ZrPt$_{2}$Se$_{2}$S$_{4}$, freestanding sheet by PBE => effective mass of electrons 0.78 m_0
CdZnSiO4 (I212121), neutral Zn-on-Si antisite, 28-atom cell by r2SCAN+rVV10 => total magnetization of the cell 2 Bohr magnetons, maximum spin magnetic moment on a single atom 0.369 Bohr magnetons
Na$_{2}$PdAs$_{2}$(100) surface (Cmcm), 12.0 Å slab by HSE06@PBE => calculated direct gap E$_{g}$,dir 1.085 eV
A15 Nb$_{3}$Ga by PET-OMat-S (machine-learned potential) => cell volume per atom 17.5 Å^3/atom; vs experiment: volume 17.21 Å³/atom (diffraction)
Ga$_{4}$Se$_{3}$S (Cm), freestanding sheet, layer count 2 by LDA (remark: doubtful) => electron affinity χ 4.05 eV
PtPdGeSi(010) surface (Pmc2$_{1}$), 18.3 Å slab by r2SCAN+SOC (remark: doubtful: it includes the strain energy of another functional's geometry) => E$_{surf}$ 1.62 J/m²
PdNiGeSi (Pmc21), (010) surface, 5.9 Å film by RPBE => vacuum work function 3.89 eV
NiFe (C2/m), (100) surface, 8.1 Å film by PBEsol => average nearest-neighbour interatomic distance 2.431 angstrom, film thickness (nucleus to nucleus) 6.021 angstrom, shortest nearest-neighbor distance 2.422 angstrom
CuZnO$_{2}$ (P-4m2), $\mathrm{Al_{Zn}}$, 1 out of 8 by PBE => lattice parameter a 3.188 angstrom, lattice constant c 4.706 angstrom, average distance from the dopant site to its 4 nearest neighbors 1.795 angstrom, relative change in volume per atom -0.687 %
Ni$_{2}$SbTe$_{2}$(11-20) surface (P6$_{3}$/mmc), 5.8 Å slab by PBE => E$_{surf}$ 0.75 J/m²
RbZrFeAs$_{2}$(100) surface (I-4m2), 8.4 Å slab by PBEsol => net spin moment 0.46 μ_B/atom
BaCu$_{2}$As$_{2}$ (I4/mmm) by PBEsol+D3 (remark: doubtful: it includes the strain energy of another functional's geometry) => formation energy -0.49 eV atom⁻¹
GeSiN2O (Cm), neutral Ge vacancy, 30-atom cell, from the pure elements by PBEsol => ΔE$_{f}$ 10.22 eV
TiCoCuAl (Pmm2) by LDA (remark: doubtful: it includes the strain energy of another functional's geometry) => formation energy -0.24 eV atom⁻¹
Ga6P5As (Cm), neutral Ga vacancy (site 3 of 6), 36-atom cell, from the pure elements by PBE => ΔE$_{f}$ 2.78 eV
HfZrN$_{2}$Cl$_{2}$, freestanding sheet by LDA => electron affinity χ 4.81 eV